DFT results

SnGe5Si2 in No. 160, (0001) plane strained biaxially by +0.75%
functional: PBE
D(E) averaged from about 0.2 eV below to about 0.2 eV above EF: 0.047 states/eV per atom
strain energy per atom: 1.118 meV per atom
mean biaxial stress (tension positive): 1.057 GPa

CdZn11 intermetallic in No. 25, (100) plane strained biaxially by -0.5%
functional: PBE
volume: 16 Å³/atom

Ag in Fm-3m
functional: AM05
volume: 17 Å³/atom
experimental value: volume 16.87 Å³/atom (diffraction)

Pb4S2SeTe, 2D form
functional: SCAN
remark: doubtful
ionization potential (IP): 4.4 eV